Simulation summary

tetragonal Cu-Zn compound Cu4Zn5 [I4/mmm] (-1% biaxial strain in the (001) plane) was studied in GGA-PBEsol, where its theoretical band gap equals 0.00 eV. In4P2BiSb [Pmm2] (-1.5% uniaxial strain along [100], other dimensions held) was studied in HSE, where its theoretical band gap equals 0.00 eV. Within GGA-PBEsol, tetragonal tin mercury sulfide SnHg3S4 [I-42m] is found to have a volume of 27.2 Å³ per atom. Within r²SCAN, monoclinic Ag2SSe3SiZn [Cm] (-1.2% biaxial strain in the (001) plane) is found to have a volume of 23.1 Å³ per atom. tetragonal Ga2In2PSb3 [P-4m2] was studied in PET-OMat-S (machine-learned potential) (remark: without LO-TO splitting), where its highest zone-center phonon equals 276 cm⁻¹. trigonal GeSi5 [P3m1] (-1.2% uniaxial strain along [11-20]) was studied in LDA, where its volume equals 20.0 Å³ per atom. Ti5CoZn4 [P4/mmm] was studied in GGA-PBEsol, where its volume equals 14.4 Å³ per atom. Within r²SCAN, MgTi3C [Pm-3m] is found to have a reflectance at 589 nm of 56.99 %, a refractive index at 589 nm of 3.089, an extinction coefficient at 589 nm of 3.465, a refractive index at 193 nm of 1.484 and an extinction coefficient at 193 nm of 2.373. When W2B (I4/mcm) at ambient pressure is measured, the volume is 12.26 Å³/atom (diffraction). tetragonal tungsten hemiboride [I4/mcm] (at 9 GPa) was studied in GGA-PBEsol, where its volume equals 11.8 Å³ per atom. Within r²SCAN, BaAgPb6 [P4/mmm] is found to have a density of 9.182 g/cm³, a mean distance to the nearest neighbour of 3.189 Å, a lattice constant a of 5.043 Å, a lattice constant c of 10.59 Å and a mean distance from the Pb site to its 5 nearest neighbours of 3.201 Å. Within HSE, tetragonal Nb-W compound NbW7 [P4/mmm] (+3.6% uniaxial strain along [110], other dimensions held) is found to have a density of states within about 0.2 eV of the Fermi level of 0.284 states/eV per atom, an energy relative to the unstrained cell of 33.66 meV/atom and a uniaxial stress, positive in tension of 17.86 GPa. Within PET-OMAD-S (machine-learned potential), monoclinic strontium magnesium tin germanide Sr4Mg4SnGe3 [Pm] is found to have a lowest optical phonon at the zone centre (negative if imaginary) of 72.10 cm⁻¹.